DFT results

brucite-type CaO2H2 / DFT (PBE) / formation energy from the elements: -1.89 eV per atom [lab value: formation enthalpy -986.1 kJ/mol (298.15 K, assessed experimental reference value)]
CsMnHO (No. 46) / r2SCAN meta-GGA / volumetric mass density: 4.50 g/cc / decomposition energy (negative if stable): 18 meV atom⁻¹ / cohesive energy per atom: 3.34 eV per atom
Mn3Co6Ge2Si (No. 71) / r2SCAN meta-GGA / average volume per atom: 11.3 Å^3/atom
KPdCrF6 (R-3m), transition: Néel / PBE force theorem / θCW (magnetic force theorem): -156 K / magnon bandwidth from the magnetic force theorem: 464 meV / speed of spin waves within the force-theorem approach: 35.4 km s⁻¹
Mo4Ni5Si3 (No. 10) / r2SCAN meta-GGA / formation energy from the elements: -0.43 eV per atom
Ti5Si2C3 (No. 166) / r2SCAN meta-GGA / shear modulus of elasticity: 142 GPa / modulus of elasticity: 340 GPa
Mn2Se3 (P-3m1), transition: Curie / r2SCAN linear response, Monte Carlo / linear-response Curie temperature TC: 690 K
LuAlO3 (No. 62) / r2SCAN+D3 / average volume per atom: 9.8 Å^3/atom
HfTi2N3Cl3 (No. 41) / r2SCAN+rVV10 / computed band gap Eg: 1.12 eV
Mn2GeTe3 (No. 31) / r2SCAN+rVV10 / volumetric mass density: 5.44 g/cc / decomposition energy (negative if stable): 26 meV atom⁻¹ / cohesive energy per atom: 3.46 eV per atom
MnZnGe (No. 129) / r2SCAN meta-GGA / average volume per atom: 17.6 Å^3/atom
La2MgReO6 (No. 14) / r2SCAN meta-GGA / average volume per atom: 12.6 Å^3/atom
CaSe (No. 216) / r2SCAN meta-GGA / net magnetization: 0.00 μB per atom
Li3FeF6 (No. 12) / r2SCAN+U (remark: the magnetic order is undecided) / net magnetization: 0.50 μB per atom
AgCuS2 (I-42d) / r2SCAN+rVV10 / volumetric mass density: 5.04 g/cc / cohesive energy per atom: 3.44 eV per atom / density of states at the Fermi energy: 0.73 per eV per atom
Li2FeSiO4 (Pmn21) / r2SCAN+U / net magnetization: 0.00 μB per atom
Hg2O (No. 152) / HSE06 hybrid DFT / computed minimum direct energy gap: 1.32 eV
ZrSiO4 (No. 166) / r2SCAN+D4 / net magnetization: 0.00 μB per atom
MgMn5Te8 (P-3m1) / r2SCAN+rVV10 (remark: the magnetic order is undecided) / maximum local moment m_max: 4.40 Bohr magnetons / magnetic polarization J: 0.15 T / E(lowest non-FM order) − E(FM): -94 meV per magnetic atom
LiRhHg (No. 107) / r2SCAN meta-GGA / volumetric mass density: 11.17 g/cc / decomposition energy (negative if stable): 162 meV atom⁻¹ / cohesive energy per atom: 2.58 eV per atom / density of states at the Fermi energy: 0.41 per eV per atom
Cs2MgPuO6 (No. 139) / r2SCAN meta-GGA / volumetric mass density: 6.02 g/cc / decomposition energy (negative if stable): 193 meV atom⁻¹ / cohesive energy per atom: 4.46 eV per atom / density of states at the Fermi energy: 0.19 per eV per atom
TaIrSi (F-43m) / r2SCAN+rVV10 / computed band gap Eg: 0.99 eV
SrLaNiRuO6 (No. 146) / r2SCAN+U / computed minimum direct energy gap: 1.47 eV
Ba8MnGe (No. 129) / r2SCAN meta-GGA / computed band gap Eg: 0.00 eV
3C-SiC / r2SCAN+rVV10 / net magnetization: 0.00 μB per atom
CoPa2O6 (Pbcn) / r2SCAN+U / average volume per atom: 12.3 Å^3/atom
ordered TlBr0.25Cl0.75 (No. 47) / r2SCAN+rVV10 / formation energy from the elements: -1.15 eV per atom
PtIrO4 (No. 10) / r2SCAN meta-GGA / volumetric mass density: 11.65 g/cc / decomposition energy (negative if stable): 24 meV atom⁻¹ / cohesive energy per atom: 4.79 eV per atom / density of states at the Fermi energy: 0.25 per eV per atom
MnCrCl6 (C2) / r2SCAN+U / average volume per atom: 24.2 Å^3/atom
Ti5CuP2 (No. 63) / r2SCAN meta-GGA / volumetric mass density: 5.14 g/cc / decomposition energy (negative if stable): 75 meV atom⁻¹ / cohesive energy per atom: 5.09 eV per atom / density of states at the Fermi energy: 0.74 per eV per atom
Cs18Cu5O6Te6 (No. 2) / r2SCAN meta-GGA (remark: the magnetic order is undecided) / maximum local moment m_max: 0.16 Bohr magnetons / magnetic polarization J: 0.01 T / E(lowest non-FM order) − E(FM): 0.0 meV per magnetic atom
KTlAl2O4 (No. 17) / r2SCAN meta-GGA / formation energy from the elements: -2.56 eV per atom